{"formula": "La2IrIn8", "sg": "P4/mmm", "xc": "r2SCAN", "unit-cell edge length a [Å]": 4.732, "lattice parameter c [Å]": 12.43, "theoretical density [g cm⁻³]": 8.287, "mean nearest-neighbour distance [Å]": 3.080, "experiment": "a = 4.703, c = 12.36 Å (powder X-ray diffraction of In-flux-grown crystals)"}
{"formula": "In3GaP4", "sg": "R-3m", "xc": "PBEsol", "remark": "doubtful", "mean density of states in a window of roughly ±0.2 eV centred on E_F [states/eV per atom]": 0.478}
{"formula": "CaFeSi2O6", "sg": "C2/c", "case": "antiferromagnetic order between adjacent (001) planes", "xc": "PBEsol+U", "net magnetization [μB per atom]": 0.00}
{"formula": "HgCd2SnS4", "sg": "Cmmm", "xc": "PET-MAD-S 1.6 (machine-learned potential)", "V/N [A^3/atom]": 21.2}
{"formula": "Ba2ZnUO6", "sg": "Fm-3m", "xc": "CHGNet 0.3.0 (machine-learned potential)", "V/N [A^3/atom]": 15.3}
{"formula": "VSnS3Se", "sg": "P3m1", "xc": "LDA", "mean density of states in a window of roughly ±0.4 eV centred on E_F [states/eV per atom]": 0.593, "spin polarisation in the vicinity of the Fermi level [%]": -9.41, "maximum local spin moment [Bohr magnetons]": 0.519}
{"formula": "Zn6Hg2S6TeSe", "sg": "Imm2", "case": "ε_biax = +0.8% in the (001) plane", "xc": "PBEsol", "average electron effective mass [m_e]": 0.09}
{"formula": "U2Rh2In", "sg": "P4/mbm", "xc": "HSE06", "net magnetization [μB per atom]": 0.85}
{"formula": "Co3Sn4", "sg": "R-3m", "xc": "r2SCAN", "mean density of states in a window of roughly ±0.2 eV centred on E_F [states/eV per atom]": 0.308, "spin polarisation in the vicinity of the Fermi level [%]": 21.39, "isotropic shear modulus μ (Hill approximation) [GPa]": 34.57, "polycrystalline Young's modulus (Hill) [GPa]": 94.40, "stiffness matrix element C11 [GPa]": 157.7, "stiffness matrix element C12 [GPa]": 93.90}
{"formula": "Ge2ZnO3", "sg": "P21/m", "case": "on the lattice of Sn2ZnO3", "xc": "LAK", "average electron effective mass [m_e]": 0.87}
{"formula": "Cs3Rb2CuSbP", "sg": "R3m", "xc": "PET-OMat-S (machine-learned potential)", "V/N [A^3/atom]": 40.0}
{"formula": "CuAg", "sg": "P21/m", "xc": "PBEsol", "V/N [A^3/atom]": 14.1}